Computed values

trigonal Te in P3121 was studied in DFT (LDA), where its elastic constant C<sub>44</sub> equals 48.35 GPa, its Poisson's ratio ν<sub>H</sub> in the Hill approximation equals 0.243, its v<sub>L</sub> (polycrystal) equals 3.316 km s⁻¹, its isotropic aggregate V<sub>S</sub> equals 1.933 km s⁻¹ and its θ<sub>D</sub>^el equals 200.8 K. Measurements on Te (P3121) find a C44 of 31.3 GPa (single crystal, 295 K, sound velocity), a Poisson's ratio of 0.33 (hexagonal), a longitudinal speed of sound of 2610 m/s, a transverse speed of sound of 1.41 km/s (polycrystal, 98% dense, ultrasonic pulse-echo) and a Debye temperature of 153 K (low-temperature value).
Na<sub>2</sub>ZnS<sub>2</sub> in Ibam was studied in DFT-PBE, where its directional harmonic mean hole mass ⟨1/m<sub>h</sub>*⟩⁻¹ equals 0.736 m_0.
Within DFT-PBE, Ga<sub>2</sub>AlSb<sub>3</sub> in P3m1 is found to have a polycrystalline shear modulus in the Voigt-Reuss-Hill approximation of 27.61 GPa, a polycrystalline Young's modulus (Hill) of 68.63 GPa, an elastic constant C<sub>11</sub> of 85.11 GPa, an elastic constant C<sub>12</sub> of 26.34 GPa, an elastic constant C<sub>13</sub> of 20.93 GPa and an elastic constant C<sub>33</sub> of 93.74 GPa.
Rb2PbO2 in P212121 was studied in HSE06@PBE, where its calculated minimum direct band gap equals 3.605 eV.
Within SCAN, In5AlN6 in P31m is found to have a directional harmonic mean hole mass ⟨1/m<sub>h</sub>*⟩⁻¹ of 0.234 m_0.
A free-standing 2D crystal of ZrSnS<sub>2</sub>Se<sub>2</sub> (uniaxial strain ε<sub>xx</sub> = +1%, x ∥ shortest lattice vector) was studied in DFT-PBE, where its strain energy per atom equals 0.757 meV/atom and its uniaxial stress (tension positive) equals 0.615 N/m.
L11 PtCo was studied in DFT-PBEsol, where its V/N equals 13.1 Å3/atom. Experimentally, PtCo (P4/mmm) has a volume of 13.34 Å³/atom (diffraction).
Pb<sub>2</sub>SnTiO<sub>6</sub> in R3m was studied in DFT-r2SCAN, where its directional harmonic mean hole mass ⟨1/m<sub>h</sub>*⟩⁻¹ equals 0.781 m_0.
Within DFT (LDA), Ca<sub>2</sub>CuO<sub>2</sub>Cl<sub>2</sub> in I4/mmm (-1% equibiaxial strain in (001)) is found to have a cell length a of 3.745 Å, a unit-cell edge length c of 14.66 Å, a mass density of 3.983 g/cm³, a mean nearest-neighbour distance of 2.268 Å, a minimum distance from Cu to its nearest neighbors of 1.872 Å and a first-shell Cu bond distance (max.) of 1.872 Å. Experimentally, unstrained Ca2CuO2Cl2 (I4/mmm) has a = 3.866, c = 14.975 Å (diffraction).
TiTaNbN<sub>3</sub> in Imm2 (+1% [010] uniaxial strain) was studied in DFT-r2SCAN, where its calculated band gap equals 0.00 eV.
GeCr2SiTe6 in R3 was studied in r2SCAN+rVV10, where its maximum spin magnetic moment on a single atom equals 3.244 μB.
Within DFT-PBEsol, Ag<sub>3</sub>CuAu<sub>2</sub>Sn<sub>2</sub> in Amm2 is found to have a calculated band gap of 0.00 eV.
ordered Zn<sub>2</sub>Ge<sub>0.5</sub>Si<sub>0.5</sub>O<sub>4</sub> in I-4 was studied in rigid-ion Morse (force field) (remark: without LO-TO splitting), where its ω<sub>max</sub>(Γ) equals 897 1/cm.
ordered Sn<sub>0.5</sub>Si<sub>1.5</sub>GeC in Pm was studied in DFT-PBEsol (remark: doubtful: the k-mesh, or the interpolation on it, may be too coarse), where its electronic DOS in a window of about ±0.2 eV centered on the Fermi energy equals 0.243 states/eV per atom.
Within PBE0@PBE, rock-salt SrTe (+2% [111] uniaxial strain) is found to have a calculated minimum direct band gap of 3.989 eV. Experimentally, unstrained SrTe (Fm-3m) has a smallest direct gap of 3.6 eV (optical spectroscopy).
Within DFT-PBE, tetragonal TmNi₁₀Si₂ in P4/nmm is found to have a V/N of 11.8 Å3/atom. When it is measured, the volume is 11.94 Å³/atom (diffraction).
In<sub>2</sub>CN in P4/mmm (at the lattice parameters of Zr<sub>2</sub>CN) was studied in r2SCAN+SOC, where its calculated band gap equals 0.00 eV.
LiZrNbAg in Pmm2 was studied in DFT-r2SCAN, where its V/N equals 18.1 Å3/atom.
Within DFT-PBE, A15 V3As in Pm-3n is found to have a lowest optical phonon frequency at Γ (imaginary shown as negative) of 144.5 1/cm.
Within SevenNet-l3i5 (machine-learned potential), ordered InGa<sub>0.5</sub>Al<sub>0.5</sub>O<sub>3</sub> in R3 (+1.5% equibiaxial strain in (11-20)) is found to have a V/N of 11.2 Å3/atom.
ordered Hf<sub>0.5</sub>Zr<sub>0.5</sub>N in P-6m2 (-2% [0001] uniaxial strain) was studied in DFT-r2SCAN, where its electronic DOS in a window of about ±0.4 eV centered on the Fermi energy equals 0.226 states/eV per atom, its strain energy per atom equals 8.223 meV/atom and its stress along the uniaxial loading direction (positive for tension) equals -11.08 GPa.
GaTaO4 in Cmc21 was studied in HSE06@PBE, where its calculated band gap equals 3.89 eV. As measured, GaTaO4 (P2/c) has a band gap of 4.61 eV (powder, diffuse reflectance).
Within DFT-PBEsol, NiGe in P63/mmc is found to have a v<sub>L</sub> (polycrystal) of 5.350 km s⁻¹, an isotropic aggregate V<sub>S</sub> of 2.583 km s⁻¹ and a θ<sub>D</sub>^el of 362.1 K.
In<sub>2</sub>GaNAs<sub>2</sub> in P3m1 (pressure: 6 GPa) was studied in DFT-PBEsol, where its electronic DOS in a window of about ±0.2 eV centered on the Fermi energy equals 0.186 states/eV per atom.